Calculated properties

r2SCANh predicts that Sr2ScNbO6 (I4/m) (+1.5% uniaxial deformation along [100]) has a theoretical lowest direct band-gap energy E_dir of 4.302 eV.
DFT-PBEsol gives a 2D form of ZrPtS4 a theoretical lowest direct band-gap energy E_dir of 1.013 eV.
HSE06@PBE gives S (P3121) (under biaxial strain of +2.25% in the (0001) plane) a theoretical lowest direct band-gap energy E_dir of 3.288 eV.
DFT-HSE06 predicts that C (Fd-3m) has a theoretical lowest direct band-gap energy E_dir of 6.983 eV. As measured, C (Fd-3m) has a smallest direct gap of 7.35 eV (diamond).
DFT-PBE gives Zn2GeSiN4 (P21) a theoretical lowest direct band-gap energy E_dir of 2.741 eV.
SCAN gives Pb4SeTe3 (P3m1) a theoretical lowest direct band-gap energy E_dir of 1.265 eV.
HSE06@PBE predicts that AlBN2 (Cm) (-1.6% biaxial strain in the (100) plane) has a theoretical lowest direct band-gap energy E_dir of 5.139 eV.
r2SCAN+D3(BJ) predicts that Al4N3P (P-6m2) has a theoretical lowest direct band-gap energy E_dir of 1.927 eV.
DFT-HSE06 gives GeSiO4 (F-43m) a theoretical lowest direct band-gap energy E_dir of 5.984 eV.
HSE06@PBE predicts that Mg2HfZrO6 (P4/mmm) has a theoretical lowest direct band-gap energy E_dir of 2.644 eV.
DFT-PBE predicts that Mg2Cd2P2BrCl (C2) (+1% uniaxial deformation along [010]) has a theoretical lowest direct band-gap energy E_dir of 1.991 eV.
DFT-r2SCAN predicts that Y2TaNbO8 (C2) (-0.75% uniaxial deformation along [001]) has a theoretical lowest direct band-gap energy E_dir of 4.395 eV.
DFT-HSE06 predicts that La3ScO6 (R-3) has a theoretical lowest direct band-gap energy E_dir of 5.615 eV.
HSE03 predicts that Pb2ZrTiO6 (Pmm2) has a theoretical lowest direct band-gap energy E_dir of 3.458 eV.
B3LYP predicts that Sr2SnTiO6 (I4/m) has a theoretical lowest direct band-gap energy E_dir of 5.013 eV.
HSE06@PBE predicts that KS (P-62m) has a theoretical lowest direct band-gap energy E_dir of 2.983 eV.
DFT-r2SCAN predicts that Ga5AlN6 (R3) ([0001] axis strained by +1%, remaining dimensions unchanged) has a theoretical lowest direct band-gap energy E_dir of 2.604 eV.
HSE06@PBE predicts that Sn2GeSiO8 (Cmmm) (+1.5% uniaxial strain along [010], other dimensions held) has a theoretical lowest direct band-gap energy E_dir of 3.151 eV.
PBE0@PBE gives Ga2AlPAs2 (P3m1) (+1.2% uniaxial strain along [0001]) a theoretical lowest direct band-gap energy E_dir of 2.172 eV.
RPBE predicts that MgSn5O6 (Cm) (+1.6% uniaxial strain along [010]) has a theoretical lowest direct band-gap energy E_dir of 1.744 eV.
DFT-r2SCAN gives zinc-blende GaP (F-43m) (on the lattice of AlP) a theoretical lowest direct band-gap energy E_dir of 2.239 eV. Experimentally, unstrained GaP (F-43m) has a smallest direct gap of 2.88 eV.
PBE0 gives marcasite FeS2 (Pnnm) (-0.8% uniaxial strain along [001]) a theoretical lowest direct band-gap energy E_dir of 3.455 eV.
GFN1-xTB (tight binding) gives SiGe (Cm) (under biaxial strain of +3.6% in the (001) plane) (remark: doubtful: the gap is so narrow that the bands may be crossed or inverted) a theoretical lowest direct band-gap energy E_dir of 0.475 eV.
HSE06@PBE gives Ga3AlN4 (Pm) (under biaxial strain of -2.25% in the (001) plane) a theoretical lowest direct band-gap energy E_dir of 3.901 eV. Experiment gives Ga3AlN4 (alloy, P63mc) a band gap of 3.95 eV (film, 106 nm, 300 K, spectroscopic ellipsometry).
PBE0@PBE predicts that RbYCdN2 (P222) (under biaxial strain of -2.4% in the (100) plane) has a theoretical lowest direct band-gap energy E_dir of 1.979 eV.
PBE0 gives Na2HgGeO4 (Pmm2) (under 4.5 GPa) a theoretical lowest direct band-gap energy E_dir of 1.865 eV.
PW91 gives Al2PSb (R3m) (-2.4% biaxial strain in the (11-20) plane, other dimensions held) a theoretical lowest direct band-gap energy E_dir of 0.406 eV.
HSE06@PBE gives zinc-blende BeS (F-43m) a theoretical lowest direct band-gap energy E_dir of 6.824 eV.
HSE03 predicts that GeSn5O6 (P4mm) has a theoretical lowest direct band-gap energy E_dir of 1.812 eV.
PBE0@PBE predicts that berlinite (AlPO4) (P3121) has a theoretical lowest direct band-gap energy E_dir of 8.475 eV.
HSEsol predicts that YScO3 (Pm-3m) has a theoretical lowest direct band-gap energy E_dir of 3.860 eV.
HSE06@PBE gives BaSrPbSnO6 (I-4) a theoretical lowest direct band-gap energy E_dir of 1.342 eV.